1. YCrF6 (space group R-3): PBEsol (remark: doubtful: two programs disagree under PBEsol) atomic volume 16.7 Å³ per atom
2. Nb2Ti2CN3 (space group Pm): r²SCAN+D3(BJ)-ATM atomic volume 10.4 Å³ per atom
3. 3C-carborundum: PBEsol atomic volume 10.3 Å³ per atom; vs observed: volume = 10.35 Å³/atom (diffraction)
4. MgCd4Te5 (space group I-4m2), -3% biaxial strain in the (001) plane: HSE06 atomic volume 34.2 Å³ per atom
5. FePd (space group I41/amd), +1% biaxial strain in the (001) plane: PBEsol atomic volume 13.3 Å³ per atom
6. ScIn2Ga2N5 (space group Imm2): PET-MAD-S 1.6+D3(BJ) (machine-learned potential) atomic volume 13.5 Å³ per atom
7. LaScSe2 (space group R3m): optB86b-vdW atomic volume 24.0 Å³ per atom
8. NaRbK2OI2 (space group I4mm): N12 atomic volume 34.4 Å³ per atom
9. ZnHgS2 (space group Pmn2_1): PBEsol+D3(BJ) atomic volume 21.1 Å³ per atom
10. NaAlSe2S (space group Cm): r2SCAN atomic volume 23.8 Å³ per atom
11. beta-MoNi4, -1.5% biaxial strain in the (001) plane: HSE06 atomic volume 11.1 Å³ per atom; vs observed: unstrained MoNi4 (I4/m): volume = 11.66 Å³/atom (diffraction)
12. SrLaAgIn (space group F-43m): HSE06 atomic volume 30.9 Å³ per atom
13. Mg3Be3Se4Te2 (space group P3m1): PET-MAD-S 1.6 (machine-learned potential) atomic volume 23.7 Å³ per atom
14. Ag2HgGaF6 (space group C2/m): r2SCAN atomic volume 13.5 Å³ per atom
15. In2Te (space group P-3m1): r2SCAN atomic volume 31.4 Å³ per atom
16. SrCuZnGa2 (space group I-4m2): PBEsol atomic volume 19.0 Å³ per atom
17. SrZnSi (space group P6_3/mmc): HSE12s atomic volume 24.2 Å³ per atom
18. Cd4ZnSTe4 (space group R3m), -0.5% biaxial strain in the (11-20) plane: r²SCAN0 atomic volume 31.3 Å³ per atom
19. Y2Ni2In (space group Immm): HSE06 atomic volume 19.9 Å³ per atom
20. MgCd2Sc6In3 (space group C2/m): r2SCAN atomic volume 22.2 Å³ per atom
21. rock-salt AlP (space group Fm-3m): HSE06 atomic volume 15.9 Å³ per atom
22. CsLuSe2 (space group P-3m1): vdW-DF2 atomic volume 34.1 Å³ per atom
23. Sc2Zr2CoNiZn2 (space group I4mm), at 4 GPa: r2SCAN atomic volume 16.5 Å³ per atom
24. InAl3As2Sb2 (space group R3m): PET-OMAD-S (machine-learned potential) atomic volume 27.3 Å³ per atom